Calculated properties

AuAgIn3 [C2, no. 5] (in the AuAgSn3 lattice) was studied in GGA-PBEsol, where its theoretical band gap equals 0.00 eV.

SnGe [F-43m, no. 216] was studied in GFN1-xTB (tight binding), where its incompressibility equals 65 GPa.

VWS2Se2 [P3m1, no. 156] (in the TaWS2Se2 lattice) was studied in LDA, where its net magnetization equals 0.08 μ_B/atom.

Within MACE-MPA-0 (machine-learned potential), Bi2RuFeO6 [R3, no. 146] (-2.4% equibiaxial strain in (0001)) (remark: not the ground state) is found to have an energy difference ΔE with respect to the unstrained lattice of 9.765 meV atom⁻¹ and a ⟨σ_∥⟩ (tension positive) of -5.016 GPa.

Within GGA-PBEsol, CSiO4 [P-6m2, no. 187] (remark: without LO-TO splitting) is found to have an ω_max(Γ) of 1333 cm-1.

Within RPBE, cristobalite-type boron phosphate (-1.5% uniaxial strain parallel to [110]) is found to have a relative permittivity ε_r (electronic contribution, averaged over directions) of 2.593 and a long-wavelength refractive index n_∞ averaged over polarisation directions of 1.610. In experiments on unstrained BPO4 (high-cristobalite type, I-4), the refractive index is 1.597 (at 589 nm, mean index). In experiments on unstrained BPO4 (tetragonal I-4), the electronic permittivity is 2.7 (single crystal, in the basal plane, 300 K, FTIR reflectivity).

Within r²SCAN, ScIn2GaO6 [R3, no. 146] (+1% equibiaxial strain in (0001)) is found to have a directionally averaged hole effective mass (harmonic mean) of 1.726 m_0.

delafossite copper tantalum nitride [R-3m, no. 166] (+0.8% equibiaxial strain in (10-10)) was studied in r²SCAN, where its directionally averaged hole effective mass (harmonic mean) equals 0.354 m_0, its energy difference ΔE with respect to the unstrained lattice equals 2.318 meV atom⁻¹ and its ⟨σ_∥⟩ (tension positive) equals 3.986 GPa.